cubic In2CuSe4 (space group Fd-3m); anisotropic Eliashberg theory in r2SCAN; Tc within anisotropic Migdal-Eliashberg theory at the r2SCAN level: 0.0 K
rhombohedral ZrMnO3 (space group R3c); r2SCAN, with HSE06's ε∞; static dielectric constant κ: 24.2
monoclinic AlInSeS2 (space group Cc); DD-RSH-CAM with spin-orbit coupling; calculated E_g^dir − E_g (DD-RSH-CAM): 0.03 eV
monoclinic NbCoLaCaO6 (space group Pc); HSE06 hybrid DFT; E_f: -2.88 eV per atom
monoclinic Mo3K2O10 (space group C2/c); a fit to the RPA's screening (on r2SCAN's bands); inverse range of the dielectric screening: 1.32 Å⁻¹
monoclinic AlRbP (space group C2/m), (001) surface; r2SCAN meta-GGA; ionisation energy: 1.07 eV
orthorhombic NiFe5 (space group Cmmm); r2SCAN meta-GGA; spectral bandwidth of optical hyperbolicity: 0.00 eV; C* (CIE L*C*h): 2; CIE L*: 79; CIELAB red–green component: 0.00; b* color value (+ yellow, − blue): 2; lowest plasma energy E_p over electric-field directions: 6.13 eV
Pd5B (space group P21/c), (11-2) surface; r2SCAN meta-GGA; work function: 4.77 eV
tetragonal MgAg2SiTe4 (space group I-42m); HSE06 hybrid DFT; calculated band gap E_g: 1.42 eV
orthorhombic Ga2SrTe4 (space group Cccm); r2SCAN meta-GGA; E_f: -0.89 eV per atom
orthorhombic Al2Sr2O5 (space group Pbca); r2SCAN meta-GGA; magnetic moment per atom: 0.00 μB/atom
monoclinic Mg2Ge2As3P (space group C2), temperature: 600, bands: hse06, doping: 19; r2SCAN's bands fitted to HSE06's (with spin-orbit coupling); HSE06+SOC band gap of the bands used (negative for band overlap): 1.77 eV
rhombohedral InSb3S6 (space group R3m); HSE06 hybrid DFT; calculated direct band gap: 0.98 eV
tetragonal TiHf2N3 (space group I4/mmm); r2SCAN+DMFT at 600 K with no U on the anions, paramagnetic; energy of the lowest-lying plasmon mode within DMFT (polarisation-averaged or polarised along the best-conducting direction): 3.27 eV
monoclinic VSiO3 (space group C2/c); r2SCAN+rVV10; ρ: 4.09 g cm⁻³; E_compound − E_competing phases: 34 meV/atom; atomisation energy per atom: 6.39 eV per atom
TlBS2 (space group R-3c); r2SCAN+rVV10; atomic volume: 24.0 Å3/atom [experimental value: TlBS2 (R-3m): volume 20.49 Å³/atom (diffraction)]
monoclinic ZnCu2GeTeS3 (space group Cm), temperature: 300, mass of: Zn, mass: 200.6; Boltzmann equation in r2SCAN, with Zn's mass set to 200.6; r2SCAN Boltzmann-transport lattice thermal conductivity κ_lat at 300 K, averaged over x, y and z, with the mass of one element artificially changed: 4.88 W/m·K; largest eigenvalue of κ_lat (r2SCAN, phonon BTE, T = 300 K, one element's mass altered): 5.53 W/m·K; smallest principal component of the lattice thermal conductivity tensor at 300 K from the Boltzmann transport equation with r²SCAN and a modified mass for one element: 4.53 W/m·K; lattice thermal conductivity anisotropy κ_max/κ_min at 300 K with one element's mass changed (BTE, r2SCAN): 1.22; r2SCAN BTE isotope-pure κ_ph at T = 300 K, averaged over directions, with one element assigned a different mass: 5.06 W/m·K; r²SCAN BTE mode-averaged phonon linewidth normalized by frequency at 300 K with mass substitution on one element: 2.31 %
hexagonal CrBa3N3 (space group P6_3/m); r2SCAN meta-GGA; ρ: 5.11 g cm⁻³; E_compound − E_competing phases: -44 meV/atom; atomisation energy per atom: 4.36 eV per atom
MgP4 (space group P21/c), temperature: 300, mass of: Mg, mass: 112.4; Boltzmann equation in PET-MAD, on a structure that the potential relaxed and DFT didn't, with Mg's mass set to 112.4; off-diagonal share of the phonon thermal conductivity at 300 K (BTE, machine-learned force field, mass of one atomic species changed): 1.95 %; 4ph share of the total scattering rate of heat-carrying phonons at 300 K (phonon BTE with an ML potential, mass substitution on one element): 8.8 %; mean free path above which phonons carry half of the heat at 300 K (Boltzmann transport equation, machine-learned potential, altered mass for one element): 84.7 nm; a-axis phonon thermal conductivity κ_ph at T = 300 K (Boltzmann transport, machine-learned force field, one element's mass artificially changed): 4.42 W/m·K; lattice thermal conductivity along the b axis at 300 K from the Boltzmann transport equation using a machine-learning potential with the atomic mass of one element changed: 4.79 W/m·K; phonon thermal conductivity in the c direction at 300 K from the Boltzmann transport equation using a machine-learned interatomic potential, with one element's mass altered: 4.49 W/m·K
monoclinic MnMgGe2O6 (space group C2/c), temperature: 300, mass of: Mn, mass: 24.3; Boltzmann equation in the hybrid HSE06, with Mn's mass set to 24.3 (remark: without scattering by spins); average lattice thermal conductivity at 300 K from the Boltzmann transport equation (HSE06, mass of one element changed): 7.02 W/m·K; largest principal value of the HSE06 BTE lattice thermal conductivity tensor at 300 K after mass substitution on one element: 10.16 W/m·K; HSE06 Boltzmann-transport lattice thermal conductivity κ_l along the poorest-conducting direction at 300 K after mass substitution on one element: 5.31 W/m·K; κ_L,max/κ_L,min at 300 K (HSE06 phonon BTE, mass of one element altered): 1.91; average κ_L without isotope scattering at 300 K (HSE06 BTE, one element's mass modified): 7.10 W/m·K; a-axis lattice thermal conductivity at 300 K (BTE, HSE06, atomic mass of one element modified): 5.97 W/m·K
orthorhombic Zn3HgO4 (space group Pmn2_1), (210) surface; r2SCAN meta-GGA; E_surf: 0.86 J/m2
orthorhombic MgCa3Se4 (space group Cmmm), temperature: 300; r2SCAN meta-GGA; κ_L,c(300 K) from DFT (r2SCAN) + phonon BTE: 5.63 W/m·K
trigonal Pd2TlSe3 (space group P-3m1), temperature: 300; Boltzmann equation in PBEsol (remark: relaxed again to a c axis 8% shorter than its try's); average phonon linewidth-to-frequency ratio at 300 K from the Boltzmann transport equation with PBEsol: 1.77 %; fraction of lattice thermal conductivity due to wave-like tunneling at 300 K from the Boltzmann transport equation with PBEsol: 6.33 %
orthorhombic AlNi2Ge3 (space group C222_1); GGA-PBEsol; E_f: -0.36 eV per atom